At the DFT-r2SCAN level, YAg2SnS4 (space group P2/m) shows a stiffness coefficient c44 of 30.7 GPa, a stiffness coefficient c55 of 19.6 GPa, a stiffness coefficient c66 of 18.3 GPa, a stiffness coefficient c15 of 1.0 GPa, a stiffness coefficient c25 of -0.8 GPa and a stiffness coefficient c35 of -9.3 GPa. At the DFT-r2SCAN level, rock-salt LiCl shows a mean Li Bader volume of 3.6 Å³ and a mean Cl Bader volume of 29.8 Å³. According to r2SCAN+rVV10, C10H8O4N6 (space group P-1) has an effective mass of holes at 4° to the b-axis of 3.0 m₀ and an effective hole mass along a direction 4° from the a axis of 9.5 m₀. At the r2SCAN+rVV10 level, CrZrTe4 (space group P2/m) shows a ħω_p of 3.10 eV, a √⟨v_F²⟩ of 5.25 ×10⁵ m/s, a ρλ of 28.9 ×10⁻¹⁶ Ω m², a smallest intraband plasma frequency of 2.45 eV, a largest principal plasma frequency of 3.62 eV and a resistivity scaling figure of merit ρλ for the best axis of 22.2 ×10⁻¹⁶ Ω m². According to DFT-r2SCAN, MnRu (space group Pm-3m) has a Re(ε) at 633 nm of 2.1 and an imaginary part of the dielectric constant at a wavelength of 633 nm of 25. At the r2SCAN+rVV10 level, Cs4RbCl5 (space group I4/mmm) shows a formation energy of -2.3 eV/atom. At the DFT-r2SCAN level, CsTlSbF5 (space group Cmcm) shows a formation energy of -2.5 eV/atom. At the DFT-r2SCAN level, CuHPO3·2H2O (space group P2_12_12_1) shows a magnetization M of 0.0 μB per atom. According to DFT-r2SCAN, Pd5TlP (space group P4/mmm) has an electric field gradient (EFG) V_zz at thallium nuclei of 2.30 ×10²¹ V/m², an asymmetry parameter of the electric field gradient at Tl of 0.00, an electric field gradient (EFG) V_zz at phosphorus nuclei of -0.07 ×10²¹ V/m² and an asymmetry parameter of the electric field gradient at P of 0.00. Experimentally, TiS2 (P-3m1) has a bulk modulus of 45.9 GPa (by x-ray diffraction under pressure). At the r2SCAN+rVV10 level, TiS2 (space group P6_3mc) shows a B_0 of 41 GPa. According to DFT-r2SCAN, Sc4RuCu (space group P4/mmm) has a ħω_p of 2.87 eV, a √⟨v_F²⟩ of 3.38 ×10⁵ m/s, a ρλ of 21.1 ×10⁻¹⁶ Ω m², a smallest intraband plasma frequency of 2.75 eV, a largest principal plasma frequency of 3.10 eV and a resistivity scaling figure of merit ρλ for the best axis of 17.0 ×10⁻¹⁶ Ω m². According to DFT-r2SCAN, Sc3Ni3Si (space group C2/m) has a D(E_F) of 0.70 per eV per atom. According to DFT-r2SCAN, Fe2Pd8Pt (space group C2/m) has a formation energy of -0.1 eV/atom. According to DFT-r2SCAN, Sr4Ca3Sn3N2 (space group Cmmm) has a 4d-projected local density of states at the Fermi level per eV per strontium atom of 0.079, a 3d-projected local density of states at the Fermi level per eV per calcium atom of 0.028, a 5s-projected local density of states at the Fermi level per eV per tin atom of 0.034, a 5p-projected local density of states at the Fermi level per eV per tin atom of 0.21 and a 2p-projected local density of states at the Fermi level per eV per nitrogen atom of 0.035. According to r2SCAN+rVV10, Y8PtSb3Te4 (space group R-3m) has a Sb 5p PDOS per atom integrated over occupied states of 3.9, an occupied Sb 5p band centre relative to E_F of -2.80 eV, a Te 5s PDOS per atom integrated over occupied states of 1.7, an occupied Te 5s band centre relative to E_F of -12.32 eV, a Te 5p PDOS per atom integrated over occupied states of 4.6 and an occupied Te 5p band centre relative to E_F of -3.94 eV. At the DFT-r2SCAN level, Y2Ni6SiB (space group R-3m) shows a volume-normalised absorption cross-section of a small spherical particle in water over 400–700 nm of 22 μm²/μm³ and a volume-normalised absorption cross-section of a small spherical particle in water over 700–1350 nm of 4.4 μm²/μm³.